Computed values

rock salt InN
functional: DFT (PBEsol)
calculated density: 8.510 g/cm³
mean nearest-neighbour (NN) spacing: 2.325 Å
unit-cell parameter a: 4.650 Å
average nearest-neighbor distance at the 6-coordinate In site: 2.325 Å
experiment: InN (P63mc): density = 6.88 g/cm³

Sc2Au2CuAg (space group I4/mmm, tetragonal)
functional: DFT (r2SCAN)
calculated density: 10.34 g/cm³
mean nearest-neighbour (NN) spacing: 2.834 Å
unit-cell parameter a: 4.930 Å
lattice parameter c: 17.32 Å
average nearest-neighbor distance around Ag (CN = 10): 2.856 Å
average nearest-neighbor distance around Cu (CN = 10): 2.850 Å

SrCd2PbTeSe3 (space group Pm, monoclinic)
functional: hybrid DFT (HSE06)
calculated density: 5.723 g/cm³
mean nearest-neighbour (NN) spacing: 2.726 Å
unit-cell parameter a: 7.399 Å
b-axis length: 4.470 Å
lattice parameter c: 7.757 Å
β (conventional cell): 89.93 °

BaSiSe3 (space group C2/m)
functional: DFT (r2SCAN)
calculated density: 4.578 g/cm³
mean nearest-neighbour (NN) spacing: 2.469 Å
unit-cell parameter a: 11.45 Å
b-axis length: 9.452 Å
lattice parameter c: 5.402 Å
β (conventional cell): 93.33 °

Sr2ZnCd3Ge2Si2 (space group C2, monoclinic)
functional: DFT (r2SCAN)
calculated density: 5.803 g/cm³
mean nearest-neighbour (NN) spacing: 2.718 Å
unit-cell parameter a: 6.414 Å
b-axis length: 10.84 Å
lattice parameter c: 6.416 Å
β (conventional cell): 90.21 °

BiP3S2Te4 (space group R3m, rhombohedral)
functional: r²SCAN+D3(BJ)
calculated density: 5.881 g/cm³
mean nearest-neighbour (NN) spacing: 2.708 Å
unit-cell parameter a: 3.896 Å
lattice parameter c: 56.48 Å
mean first-shell distance ⟨R⟩ for the P site: 2.750 Å

CsAuCaTe2 (space group Cmme, orthorhombic)
functional: hybrid DFT (HSE06)
calculated density: 5.019 g/cm³
mean nearest-neighbour (NN) spacing: 2.946 Å
unit-cell parameter a: 7.899 Å
b-axis length: 17.01 Å
lattice parameter c: 6.157 Å
average nearest-neighbor distance at the 4-coordinate Ca site: 3.106 Å

Li3PS4 (space group P-43m)
functional: DFT (r2SCAN)
calculated density: 1.909 g/cm³
mean nearest-neighbour (NN) spacing: 2.200 Å
unit-cell parameter a: 5.390 Å
average nearest-neighbor distance at the 4-coordinate Li site: 2.441 Å

CdSiN2 (space group R-3m)
functional: DFT (r2SCAN)
calculated density: 4.526 g/cm³
mean nearest-neighbour (NN) spacing: 1.794 Å
unit-cell parameter a: 3.585 Å
lattice parameter c: 16.67 Å
average nearest-neighbor distance at the 2-coordinate Si site: 1.598 Å

PdAl (space group R-3m, rhombohedral)
functional: DFT (r2SCAN)
calculated density: 7.793 g/cm³
mean nearest-neighbour (NN) spacing: 2.640 Å
average nearest-neighbor distance around Pd (CN = 8): 2.643 Å
experiment: PdAl (rhombohedral, R-3): density = 7.75 g/cm³ (298 K, X-ray density, X-ray diffraction)

Ba2AlAu (space group P3m1, trigonal)
functional: DFT (r2SCAN)
calculated density: 4.985 g/cm³
mean nearest-neighbour (NN) spacing: 2.940 Å
unit-cell parameter a: 4.499 Å
lattice parameter c: 9.474 Å
average nearest-neighbor distance at the 3-coordinate Al site: 2.644 Å

Mg3Mn2HgSe6 (space group P3m1, trigonal)
functional: hybrid DFT (HSE06)
remark: not the ground state
calculated density: 4.416 g/cm³
mean nearest-neighbour (NN) spacing: 2.585 Å
unit-cell parameter a: 4.256 Å
lattice parameter c: 20.55 Å
average nearest-neighbor distance at the 4-coordinate Se site: 2.594 Å

CaMg7 (space group P-6m2)
functional: DFT (PBEsol)
calculated density: 1.779 g/cm³
mean nearest-neighbour (NN) spacing: 3.215 Å
unit-cell parameter a: 6.590 Å
lattice parameter c: 5.216 Å
average nearest-neighbor distance around Mg (CN = 12): 3.260 Å
average nearest-neighbor distance around Ca (CN = 12): 3.278 Å

Cu2MnSiSe4 (space group Fmm2, orthorhombic)
functional: DFT (PBEsol)
calculated density: 5.202 g/cm³
mean nearest-neighbour (NN) spacing: 2.351 Å
unit-cell parameter a: 7.882 Å
b-axis length: 7.886 Å
lattice parameter c: 10.80 Å
average nearest-neighbor distance at the 4-coordinate Mn site: 2.499 Å

CeCuOS (space group P4/nmm, tetragonal)
functional: DFT (PBEsol)
calculated density: 6.816 g/cm³
mean nearest-neighbour (NN) spacing: 2.338 Å
unit-cell parameter a: 3.838 Å
lattice parameter c: 8.326 Å
average nearest-neighbor distance at the 4-coordinate S site: 2.373 Å
experiment: a = 3.923, c = 8.348 Å (diffraction)

V2Se3Te (space group P-6m2, hexagonal)
functional: rVV10
calculated density: 5.781 g/cm³
mean nearest-neighbour (NN) spacing: 2.582 Å
unit-cell parameter a: 3.436 Å
lattice parameter c: 26.20 Å
average nearest-neighbor distance at the 6-coordinate V site: 2.583 Å